Simulation summary

LiRhPtBi in F-43m, at 6 GPa | rSCAN (remark: doubtful: the average over energy may be far from the value at the Fermi level itself, and can even change the other way) | average DOS within approximately ±0.2 eV of the Fermi level 0.845 states/eV per atom
Ga<sub>2</sub>AlBP<sub>4</sub> in Pm, no. 6, -4.5% biaxial strain in the (001) plane | RPBE (remark: doubtful: the gap is so narrow that the bands may be crossed or inverted) | computed smallest valence-to-conduction band gap at the same k-point 0.434 eV
lanthanum scandium niobium oxide (LaScNb<sub>2</sub>O<sub>8</sub>) in I-4, no. 82, +3% uniaxial strain along [001], other dimensions held | GGA-PBEsol (remark: doubtful) | electron effective mass m* 3.22 m0
SnSiO<sub>4</sub> in P2, no. 3 | r²SCAN | avg. NN distance at the Sn site (4 neighbors) 1.925 Å
lanthanum platinum silicide (LaPt<sub>2</sub>Si) in R-3m, no. 166 | GGA-PBEsol | a-axis length 4.194 Å | c lattice constant 15.67 Å | theoretical density 11.62 g/cc | mean nearest-neighbour distance 2.660 Å
titanium niobium tantalum silicide (Ti<sub>2</sub>NbTaSi<sub>4</sub>) in Pmmm, no. 47, +0.8% biaxial strain in the (010) plane | rSCAN | computed bandgap energy 0.0 eV
Mg3ZnO4 in P4/mmm, -3.6% uniaxial strain along [001], other dimensions held | rigid-ion Morse (force field) | elastic strain energy 13.71 meV atom⁻¹ | uniaxial normal stress (compression negative) -14.09 GPa
Ba<sub>2</sub>OCl<sub>2</sub> in Cmmm, no. 65 | PBE+D3(BJ) (remark: doubtful: it includes the strain energy of another functional's geometry) | enthalpy of formation -2.6 eV per atom
MoVSeTe3 in P3m1 | r²SCAN | average DOS within approximately ±0.2 eV of the Fermi level 0.162 states/eV per atom | spin polarisation near the Fermi level 65.36 % | maximum local spin moment 1.169 μ_B
CdZn<sub>3</sub>S<sub>2</sub>Te<sub>2</sub> in P-4m2, no. 115, +1.6% biaxial strain in the (001) plane, other dimensions held | GGA-PBE (remark: doubtful) | directionally averaged hole effective mass (harmonic mean) 0.209 m0
antiperovskite Co<sub>3</sub>InN | rSCAN | average DOS within approximately ±0.2 eV of the Fermi level 0.354 states/eV per atom | spin polarisation near the Fermi level -48.92 % | maximum local spin moment 1.118 μ_B
lithium magnesium iodide (Li<sub>2</sub>MgI<sub>4</sub>) in P-42m, no. 111 | GGA-PBEsol (remark: doubtful) | frequency of the lowest Γ-point optical mode (negative values denote imaginary frequencies) 43.96 cm-1
magnesium indium aluminum oxide (Mg<sub>2</sub>InAl<sub>3</sub>O<sub>8</sub>) in Cm, no. 8 | GGA-PBEsol | a-axis length 16.77 Å | unit cell dimension b 3.176 Å | c lattice constant 5.536 Å | theoretical density 4.223 g/cc | mean nearest-neighbour distance 1.909 Å | β (conventional cell) 96.66 degrees
yttrium niobium oxide (YNbO<sub>4</sub>) in P-4m2, no. 115, at 2 GPa | revTPSS (remark: doubtful) | directionally averaged hole effective mass (harmonic mean) 1.328 m0
chromium zirconium vanadium carbide (Cr<sub>4</sub>ZrVC<sub>4</sub>) in C2/m, no. 12 | GGA-PBE | volume 11 Å3/atom
lanthanum scandium oxide (LaScO<sub>3</sub>) in P3m1, no. 156 | GGA-PBEsol | volume 14 Å3/atom; vs experiment: LaScO3 (Pnma): volume = 13.31 Å³/atom (diffraction)
Mn-Fe-Ni compound MnFe<sub>2</sub>Ni<sub>9</sub> in P4/mmm, no. 123 | SevenNet-l3i5 (machine-learned potential) | VRH shear modulus G 75.95 GPa | Young's modulus E in the Hill approximation 198.5 GPa | C11 228.5 GPa | C12 142.9 GPa | C13 141.1 GPa | C33 234.2 GPa
pyrite-type CdSe<sub>2</sub>, -1% biaxial strain in the (001) plane | PET-OMat-S (machine-learned potential) | volume 26 Å3/atom
hafnium titanium silicide (HfTi<sub>3</sub>Si<sub>4</sub>) in Pm, no. 6, -1.5% uniaxial strain along [100] | GGA-PBEsol | average DOS within approximately ±0.2 eV of the Fermi level 0.279 states/eV per atom | elastic strain energy 3.161 meV atom⁻¹ | uniaxial normal stress (compression negative) -4.412 GPa
simple cubic Ge in Pm-3m | PET-OMat-S (machine-learned potential) | volume 20 Å3/atom; vs experiment: Ge (Fd-3m): volume = 22.63 Å³/atom (298 K, diffraction)
niobium titanium silicide (NbTi<sub>3</sub>Si<sub>4</sub>) in Pmmm, no. 47 | PET-OMat-S (machine-learned potential) (remark: without LO-TO splitting) | highest-frequency Γ mode without LO–TO splitting 380 cm-1
CdIn<sub>4</sub>As<sub>4</sub>S in R3m, no. 160 | PET-OMat-S (machine-learned potential) | enthalpy of formation -0.3 eV per atom
lithium gold copper antimonide (Li<sub>4</sub>AuCuSb<sub>2</sub>) in R3m, no. 160 | rev-vdW-DF2 | computed bandgap energy 0.0 eV
sodium tantalum niobium oxide (Na<sub>2</sub>TaNbO<sub>6</sub>) in P4/mmm, no. 123 | GGA-PBE | volume 13 Å3/atom